Compound  Symmetry  Functional  Remark  Result  observed
YTaO2S2  #166  PBEsol  doubtful  DOS near EF (about ±0.2 eV) 0.106 states/eV per atom  -
dyscrasite (Ag3Sb)  #25  PBEsol  -  V/N 18.8 Å3/atom  volume = 18.69 Å³/atom (diffraction)